| Formula | Space group | System | Method | Remark | Cell volume per atom [A^3/atom] | lab value |
|---|---|---|---|---|---|---|
| PbVO₂Se | #123 | - | LDA | - | 15 | - |
| HfSiO₄ | #115 | - | PET-MAD-S 1.6 (machine-learned potential) | - | 10 | HfSiO4 (I41/amd): volume = 10.73 Å³/atom (diffraction) |
| HfNiGeSi | #6 | +1.2% biaxial strain in the (001) plane | PBEsol | - | 16 | - |
| Ni₅Se₈ | #12 | - | PET-OMat-S (machine-learned potential) | - | 18 | - |
| ordered GaP₀.₅Sb₀.₅ | #156 | - | revTPSS | - | 24 | - |
| ordered MoS₀.₇₅Se₁.₂₅ | #156 | +1.6% biaxial strain in the (0001) plane | GFN1-xTB (tight binding) | doubtful: it relaxed to a cell whose proportions differ from the given one's by over 8% | 20 | - |
| Fe₂Pd₃ | #139 | - | PET-OMat-S (machine-learned potential) | - | 14 | - |
| rock-salt YN | #225 | -1.6% uniaxial strain along [110] | PBE | - | 15 | unstrained YN (Fm-3m): volume = 14.50 Å³/atom (diffraction) |
| alpha-BeO | - | +1.5% uniaxial strain along [0001] | Tersoff (force field) | - | 8 | unstrained BeO (P63mc): volume = 6.90 Å³/atom (diffraction) |
| cinnabar-type HgSe | - | - | PBEsol | - | 25 | HgSe (F-43m): volume = 28.07 Å³/atom (diffraction) |
| V₄CN₃ | #47 | - | MACE-MPA-0 (machine-learned potential) | - | 9 | - |
| AlP | P63/mmc | - | rev-vdW-DF2 | - | 25 | - |
| OsSb₂ | #58 | +2% uniaxial strain along [100] | optB88-vdW | - | 23 | unstrained OsSb2 (Pnnm): volume = 21.24 Å³/atom (298 K, diffraction) |
| RhCo | Pm-3m | - | PET-OMat-S (machine-learned potential) | not the ground state | 13 | - |
| Cs2SnGeBr6 | P4/m | - | PBEsol | - | 35 | - |
| TmHo₃Mn₈ | #8 | - | PBE | - | 17 | - |
| LiAsWO₆ | #74 | - | PET-MAD-S 1.6+D3(BJ) (machine-learned potential) | - | 13 | - |
| Pd₃P₂S₈ | #164 | -3% uniaxial strain along [1-100] | PBE+D3(BJ) | - | 22 | unstrained Pd3P2S8 (P-3m1): volume = 22.54 Å³/atom (diffraction) |
| NbWCO | P3m1 | - | PBE | - | 13 | - |
| L12 Pt3Fe | Pm-3m | - | PBE | not the ground state | 15 | volume = 14.42 Å³/atom (diffraction) |
| bcc Co | - | - | PET-OMat-S (machine-learned potential) | - | 11 | Co (Fm-3m): volume = 11.13 Å³/atom (diffraction) |
| ordered Si₀.₈₇₅Ge₀.₁₂₅ | #215 | - | LDA | - | 20 | - |
| Cs₂PtAuO₆ | #225 | at 5 GPa | PET-OMat-S (machine-learned potential) | - | 15 | - |
| Pb₃SnSe₂Te₂ | #47 | - | PET-MAD-S 1.6 (machine-learned potential) | - | 32 | - |